| Compound | Space group | Case | Functional | Remark | Result | observed |
|---|---|---|---|---|---|---|
| rhombohedral C<sub>7</sub>Cr<sub>2</sub>Si<sub>2</sub>Ti<sub>3</sub> | R3m | on the lattice of Ti3Mo2Si2C7 | DFT-HSE06 | - | magnetic moment per atom 0.29 μ_B/atom | - |
| Ti3VC2As2 | P3m1 | on the lattice of Ti3VC2Sb2 | DFT-PBEsol | - | density of states N(E) averaged over approximately E<sub>F</sub> ± 0.2 eV 0.488 states/eV per atom | - |
| Ag2Rh5 | I4/mmm | +3% uniaxial strain along [001], other dimensions held | DFT-r2SCAN | without LO-TO splitting | maximum zone-center phonon frequency (no LO-TO splitting) 218 1/cm | - |
| beta-O<sub>2</sub>Pt | Pnnm | -1.5% uniaxial strain along [001] | DFT-HSE06 | - | cell length a 4.557 angstrom; unit-cell parameter b 4.513 angstrom; lattice constant c 3.076 angstrom; mass density 11.92 g/cm3; mean NN distance 1.990 angstrom; distance from oxygen to the closest atom in its first coordination shell 1.990 angstrom | O2Pt (Pnnm): a = 4.484, b = 4.539, c = 3.136 Å (experimental value quoted from Range et al. 1987, on the paper's own axes); unstrained O2Pt (phase not stated): density 10200 kg/m³ (298 K) |
| tetragonal GaVZr | P4/nmm | - | PET-OMAD-S (machine-learned potential) | - | softest optical mode frequency at q = 0 (negative if unstable) 104.1 1/cm | - |
| hexagonal AsPdTi | P-62m | - | r2SCAN+SOC | - | magnetic moment per atom 0.24 μ_B/atom | - |
| Cd3ZnSe4 | Cm | - | DFT-HSE06 | - | cell length a 15.78 angstrom; unit-cell parameter b 4.258 angstrom; lattice constant c 7.394 angstrom; mass density 5.429 g/cm3; mean NN distance 2.566 angstrom; ∠(a, c) of the conventional cell 117.8 degrees | - |
| rhombohedral CaS<sub>2</sub>Sc | R-3m | - | DFT-PBEsol | - | bulk modulus 83 GPa | - |
| AgCu7 | P4/mmm | - | SevenNet-l3i5 (machine-learned potential) | - | C<sub>44</sub> 62.66 GPa; Poisson's ratio from the Hill-averaged bulk and shear moduli 0.374; v<sub>L</sub> (polycrystal) 4.532 km s⁻¹; isotropic aggregate V<sub>S</sub> 2.034 km s⁻¹; Debye temperature Θ<sub>D</sub> from the average sound velocity 293.2 K | - |
| Ba2STe | R-3m | - | MS2 | - | volume 37.7 A^3/atom | - |
| In3N2As | I-4m2 | - | PET-OMAD-S (machine-learned potential) | - | volume 19.1 A^3/atom | - |
| monoclinic HfO<sub>7</sub>Si<sub>2</sub>Ta | C2 | - | AM05 | - | density of states N(E) averaged over approximately E<sub>F</sub> ± 0.4 eV 0.256 states/eV per atom | - |
| Hg2SnTeSSe | P21 | - | DFT-r2SCAN | without LO-TO splitting | maximum zone-center phonon frequency (no LO-TO splitting) 286 1/cm | - |
| monoclinic GeHf<sub>2</sub>S<sub>4</sub>Se<sub>2</sub> | Cm | -1.5% uniaxial strain along [010] | r2SCAN+D3(BJ) | - | cell length a 6.416 angstrom; unit-cell parameter b 10.66 angstrom; lattice constant c 6.081 angstrom; mass density 5.717 g/cm3; mean NN distance 2.403 angstrom; distance from sulfur to the closest atom in its first coordination shell 2.271 angstrom | - |
| tetragonal PdTa<sub>8</sub> | I4/mmm | - | HISS | - | calculated VBM–CBM gap 0.00 eV | - |
| rhombohedral NSnZr<sub>2</sub> | R-3m | - | PET-MAD-S 1.6 (machine-learned potential) | - | C<sub>44</sub> 55.57 GPa; Poisson's ratio from the Hill-averaged bulk and shear moduli 0.317; v<sub>L</sub> (polycrystal) 5.137 km s⁻¹; isotropic aggregate V<sub>S</sub> 2.657 km s⁻¹; Debye temperature Θ<sub>D</sub> from the average sound velocity 341.4 K | - |